DFT results

According to DFT-r2SCAN, CsCl-type YTl (space group No. 221) has an electronic DOS in a window of about ±0.2 eV centered on the Fermi energy of 0.649 states/eV per atom and an average v<sub>F</sub> of 4.317 10⁵ m/s.
According to DFT-r2SCAN, WMoN<sub>2</sub> (tungsten molybdenum nitride) (space group No. 44) has an electronic DOS in a window of about ±0.2 eV centered on the Fermi energy of 0.511 states/eV per atom, an average v<sub>F</sub> of 5.957 10⁵ m/s, a Drude plasma energy ħω_p averaged over directions of 7.247 eV and a direction-averaged resistivity scaling figure of merit (ρ<sub>0λ</sub>) of 6.158 10⁻¹⁶ Ω m².
As measured, In (I4/mmm) has a plasma energy of 10.9 eV (unrestricted Drude plus two-Lorentz fit). At the PBE+D4 level, body-centered tetragonal In shows an electronic DOS in a window of about ±0.2 eV centered on the Fermi energy of 0.454 states/eV per atom, an average v<sub>F</sub> of 14.89 10⁵ m/s, a Drude plasma energy ħω_p averaged over directions of 10.54 eV, an in-plane Drude plasma frequency of 10.71 eV, a c-axis Drude plasma frequency of 10.19 eV and a direction-averaged resistivity scaling figure of merit (ρ<sub>0λ</sub>) of 7.103 10⁻¹⁶ Ω m².
At the DFT-PBEsol level, Ti<sub>2</sub>CuAl intermetallic (space group No. 123) shows an electronic DOS in a window of about ±0.2 eV centered on the Fermi energy of 0.870 states/eV per atom, an isotropic shear modulus μ (Hill approximation) of 64.15 GPa, a Young's modulus (Voigt–Reuss–Hill average) of 165.4 GPa, an elastic stiffness constant C<sub>11</sub> of 182.2 GPa, an elastic stiffness constant C<sub>12</sub> of 94.25 GPa and an elastic stiffness constant C<sub>13</sub> of 110.5 GPa.
At the DFT-PBEsol level, CdBi2O6 (space group P-31m) shows an electronic DOS in a window of about ±0.2 eV centered on the Fermi energy of 0.328 states/eV per atom, an isotropic shear modulus μ (Hill approximation) of 36.17 GPa, a Young's modulus (Voigt–Reuss–Hill average) of 97.05 GPa, an elastic stiffness constant C<sub>11</sub> of 199.7 GPa, an elastic stiffness constant C<sub>12</sub> of 117.5 GPa and an elastic stiffness constant C<sub>13</sub> of 67.94 GPa.
At the DFT-PBE level, Cu3Au-type PtCu<sub>3</sub> ((111) in-plane biaxial strain of +1.5%) shows an electronic DOS in a window of about ±0.2 eV centered on the Fermi energy of 0.431 states/eV per atom, an average v<sub>F</sub> of 5.522 10⁵ m/s, a strain energy E<sub>s</sub> of 4.550 meV per atom and an avg. in-plane stress (+ = tension) of 3.866 GPa.
According to PW91, NiPtCu<sub>2</sub> intermetallic (space group No. 139) (remark: doubtful) has an electronic DOS in a window of about ±0.2 eV centered on the Fermi energy of 1.017 states/eV per atom.
At the DFT-PBEsol level, alpha-Ca (P = 0.5 GPa) shows an electronic DOS in a window of about ±0.2 eV centered on the Fermi energy of 1.226 states/eV per atom, an average v<sub>F</sub> of 3.402 10⁵ m/s, a Drude plasma energy ħω_p averaged over directions of 3.974 eV and a direction-averaged resistivity scaling figure of merit (ρ<sub>0λ</sub>) of 11.90 10⁻¹⁶ Ω m².